## Ba6BiAl(BO3)6 (space group P-3m1)
r2SCAN+rVV10 results
K_0: 94 GPa

## Cs2InAlF6 (space group Fm-3m)
DFT-r2SCAN results
E_ST (electron): 1.14 eV
separation between the self-trapped electron level and the bottom of the conduction band: 2.54 eV

## VTcSi4 (space group P21/m)
DFT-r2SCAN results
ΔE_f: -0.5 eV atom⁻¹

## (0001)-oriented NaTi2O3 surface (space group P-3m1)
DFT-r2SCAN results
surface formation energy: 0.8 J/m2

## AgCd2GaTe4 (space group I-42m)
r2SCAN+rVV10 results
ΔE_f: -0.4 eV atom⁻¹

## La4Si4O5N6 (space group P213)
DFT-r2SCAN results
theoretical density: 4.91 g/cm³
decomposition energy ΔE_d (compound minus competing phases): 194 meV/atom
atomisation energy per atom: 6.30 eV atom⁻¹

## L12 Pt3Ge (space group Pm-3m)
DFT-r2SCAN results
volume: 15 Å³ per atom

## indium phosphide (space group Pa-3)
DFT-PBEsol results
theoretical E_g: 0.0 eV
experiment: InP (phase not stated): band gap = 1.35 eV (direct, unstrained)

## Zn4Ta2O9 (space group P-3c1), ion: Mn2+
a hybrid's calculation of manganese's light (HSE06 ΔSCF on r2SCAN+U's structure, scaled to measurement) results
Mn²⁺ emission energy: 1.66 eV

## Ba3Bi3O8 (space group P-1)
r2SCAN+U results
theoretical smallest direct gap: 0.71 eV

## Cu16CdBe7SnSi7Te32 (space group P-42m)
HSEsol results
theoretical E_g: 0.8 eV

## (20-1)-oriented Mg3Cu2 surface (space group C2/m)
DFT (LDA) results
work function: 3.4 eV

## Th3Ta2N7 (space group I4/mmm), (102) surface
DFT-r2SCAN results
surface formation energy: 1.3 J/m2

## cesium tin fluoride (space group R3m)
DFT-r2SCAN results
ΔE_f: -2.7 eV atom⁻¹

## K2CuAsS4 (space group I-4)
DFT-HSE06 results
ΔE_f: -0.7 eV atom⁻¹

## TlSbSi2S6 (space group C2/c)
DD-RSH-CAM with spin-orbit coupling results
theoretical E_g: 3.4 eV

## (0001)-oriented barium zinc orthosilicate surface (space group P63)
DFT-r2SCAN results
remark: may be polar
surface formation energy: 1.1 J/m2

## L12 hafnium trialuminide (space group Pm-3m)
DFT-r2SCAN results
K_0: 113 GPa

## Y2ZnSe4 (space group Fd-3m)
r2SCAN+rVV10 results
G: 26 GPa
Young's modulus: 68 GPa

## filled skutterudite ThFe4P12
DFT-PBEsol results
G: 149 GPa
Young's modulus: 350 GPa

## ordered Hf0.25Zr0.75C (space group Pm-3m)
DFT-r2SCAN results
ΔE_f: -1.0 eV atom⁻¹

## Nb6PdZn (space group Pm-3)
r2SCAN+rVV10 results
remark: the magnetic order is undecided
net spin moment: 0.1 μ_B/atom

## TiVMoN3 (space group P21/m)
DFT-r2SCAN results
ΔE_f: -1.2 eV atom⁻¹

## Y3Ta7O22 (space group P321)
DFT-HSE06 results
volume: 13 Å³ per atom